Simulation summary

ScAlN2 (C2/m) by DD-r2SCANH → calculated band gap 2.0 eV
Cs2H2SSe (Pm) by DD-r2SCANH → calculated band gap 5.5 eV
BaAg2S2 (I4/mmm) by HSE06 → calculated band gap 2.0 eV
Y2Ru2Ga (Immm) by vdW-DF3-opt1 → calculated band gap 0.0 eV
PbSn4O9 (C2) by HSE06 → calculated band gap 3.7 eV
MnTe (Cmc21), +2.4% biaxial strain in the (100) plane by HSE06 → calculated band gap 2.8 eV [experiment: unstrained MnTe (NiAs type, P63/mmc): optical gap = 1.3 eV (bulk, p-d transition)]
InGa5PBi5 (Pmm2) by HSE06 → calculated band gap 0.0 eV
Sc2InN3 (P-3m1), (0001) biaxial strain, ε = -2.4% by TM → calculated band gap 0.9 eV
L12 Pt3Fe (Pm-3m) by r²SCAN → calculated band gap 0.0 eV
YInS2 (R-3m), on the lattice of YInSe2 by SCAN → calculated band gap 1.4 eV
Mg3Zn3S2Se4 (Cm) by DD-RSH-CAM → calculated band gap 3.8 eV
OsAsSe (P21/c) by rMGGAC → calculated band gap 1.3 eV
KTaO3 (R-3) by DD-RSH-CAM → calculated band gap 8.2 eV [experiment: KTaO3 (Pm-3m): band gap = 3.6 eV (powder, diffuse reflectance absorption spectroscopy)]
SrCaMgPAs (Cmc21) by LDA → calculated band gap 0.9 eV
Ba4Cd2Bi3As (Cm) by PBE0 → calculated band gap 0.9 eV
Ti2PtNiGe2 (R3m), [0001] axis strained uniaxially by -2% by PBEsol+DMFT → calculated band gap 0.7 eV
ZrTiSb (P4/nmm) by HSE06 → calculated band gap 0.0 eV
Pd3Mg (R-3m) by r2SCAN-L → calculated band gap 0.0 eV
CaMgGe2Al (I-4m2) by LDA → calculated band gap 0.0 eV
Ag5Sn (R32) by LDA → calculated band gap 0.0 eV
BaBS3 (P1) by HSE06 → calculated band gap 2.5 eV
W2V2Ge3Si5 (P4mm) by HSEsol → calculated band gap 0.0 eV
Sc2B2O4SeS (Cm), cell parameters taken from Y2B2O4SeS by HSE06 → calculated band gap 3.0 eV
AlBAs2 (P-4m2), +1% biaxial strain in the (001) plane by HSE06 → calculated band gap 1.4 eV